Simulation summary

| crystal | space group | system | method | remark | result | measured |
|---|---|---|---|---|---|---|
| Se₂S | C2 | biaxially strained by +1.2% in the (010) plane | rev-vdW-DF2 | - | computed direct band gap 0.934 eV | - |
| CsBrF₆ | R-3m | biaxially strained by +0.75% in the (11-20) plane | DFT-PBEsol | without LO-TO splitting | top zone-centre optical mode 554 1/cm | unstrained CsBrF6 (R-3): highest zone-centre phonon 562 cm⁻¹ (powder, Raman) |